LiFeSi2O6 (P21/c): calculated and measured properties

Néel temperature. Calculations give 20 K with r2SCAN+U. Measurements give 18.5 K (by muon-spin relaxation, on small single crystals).

Volume. Calculations give 10.4 Å³/atom with r2SCAN+U. In the lab it is 10.32 Å³/atom (100 K, diffraction) and 10.35 Å³/atom (200 K, diffraction).